| Compound | Space group | Case | Functional | Remark | Result | lab value |
|---|---|---|---|---|---|---|
| stishovite (SiO$_2$) | P4$_2$/mnm | (1 1 0) slab, 8.9 Å film | GLLB-SC | - | computed band gap 6.9 eV | bulk SiO2 (P42/mnm): optical gap = 8.75 eV (single crystal, 290 K, optical absorption threshold) |
| GaTa$_4$Se$_8$ | F$\bar{4}$3m | Ga$_{Se}^{×}$ (3-fold site), 26-atom cell | r2SCAN meta-GGA | - | mean density of states in a window of roughly ±0.4 eV centred on E$_F$ 0.299 states/eV per atom | - |
| CdHg$_3$STe$_3$ | Pmm2 | - | MACE-MPA-0 (machine-learned potential) | - | K$_0$ 37 GPa | - |
| CdZnO$_2$ (11$\bar{2}$0) surface | P3m1 | 5.2 Å film | DFT (PBE) | - | valence band maximum below the vacuum level 5.8 eV | - |
| MgHgSeTe | P3m1 | Se$_{Te}^{×}$, 36-atom cell | r2SCANh | - | computed width of the largest electronic gap close to E$_F$ 0.851 eV; computed highest occupied to lowest unoccupied eigenvalue gap 0.851 eV | - |
| Ti$_2$SnGeO$_8$ (0 0 1) surface | Immm | 9.8 Å film | DFT (PBE) | - | valence band maximum below the vacuum level 7.1 eV | - |
| LiTi$_2$O$_4$ (0 1 0) surface | Imm2 | 8.0 Å film | r2SCAN+D3(BJ) | - | mean density of states in a window of roughly ±0.2 eV centred on E$_F$ 0.283 states/eV per atom | - |
| ordered MoS0.25Se0.25Te1.5 | - | V_Te⁰ (site 3 of 6) in a sheet, supercell size: 24 atoms | r2SCAN meta-GGA | doubtful | work function 4.9 eV | - |
| TiGaSb (1 0 0) surface | Fdd2 | 5.3 Å film | DFT (PBEsol) | - | surface energy 0.9 J/m^2 | - |
| InAl$_2$Ga$_3$N$_6$ | Pm | - | PET-MAD-S 1.6 (machine-learned potential) | - | Voigt–Reuss–Hill shear modulus 105.0 GPa; modulus of elasticity (Hill average) 265.7 GPa; maximum phonon frequency at Γ (simulation cell) 763.9 cm-1; mixing enthalpy with respect to Pm InGa$_5$N$_6$ and Pm InAl$_5$N$_6$ -3.961 meV/atom; ν (Hill average) 0.265; H$_V$ (empirical estimate) 15.86 GPa | - |
| GeSiO$_4$ | Cmmm | - | MACE-MPA-0 (machine-learned potential) | - | mean atomic volume 9 A^3/atom | - |
| Cs4HFI2 | Cmmm | Cl substituting for F, 1 in 4 | DFT (PBE) | - | unit cell dimension a 12.54 Å; cell length b 13.01 Å; unit-cell parameter c 4.382 Å; average of the 4 shortest interatomic distances from the doping site 3.311 Å; change in cell volume per atom 2.172 % | - |
| zinc-blende ZnS (1 1 0) surface | F$\bar{4}$3m | 17.1 Å film | HSE06@PBE | - | computed band gap 3.5 eV | ZnS (sphalerite, F-43m): band gap = 3.8 eV (p-type) |
| RuIr | R-3m | (11-20) surface, 8.1 Å film | DFT (PBE) | - | work function 4.6 eV | - |
| HfSiC$_2$ (11$\bar{2}$0) surface | R3m | 11.5 Å film | DFT (PBEsol) | - | valence band maximum below the vacuum level 3.6 eV | - |
| C11b NbSi$_2$ | - | V$_{Si}^{×}$, 27-atom cell, Si-rich | DFT-LDA | - | formation energy 3.2 eV | - |